KEuSiS4 (P21): calculated and measured properties

Band gap: calculated: LAK 0.10 eV; r2SCAN meta-GGA 0.06 eV; PBE+D3 0.00 eV; r2SCAN+D3 0.00 eV; LAK, on the r2SCAN structure 0.08 eV; HSE06, on the r2SCAN structure 0.99 eV; optB88-vdW 0.00 eV; DFT-LDA 0.00 eV; vdW-DF2 0.00 eV; HSE06 hybrid DFT 1.01 eV; r2SCANh 0.68 eV; vdW-DF-cx 0.00 eV; r2SCAN0 2.20 eV; DFT (PBE) 0.00 eV | measured: 1.72 eV
Volume: calculated: PBE+D3 24.44 Å³/atom; vdW-DF3-opt2 24.55 Å³/atom; r2SCAN+D3 24.91 Å³/atom; DFT-LDA 22.75 Å³/atom; B3LYP 27.5 Å³/atom; r2SCAN meta-GGA 25.85 Å³/atom; rVV10 25.29 Å³/atom; revPBE+D3 24.05 Å³/atom; DFT (PBE) 26.58 Å³/atom; DFT (PBEsol) 24.62 Å³/atom; HSE06 hybrid DFT 25.92 Å³/atom; PBE0 25.85 Å³/atom; AM05 25.61 Å³/atom; RPBE 28.7 Å³/atom | measured: 24.64 Å³/atom (170 K, diffraction)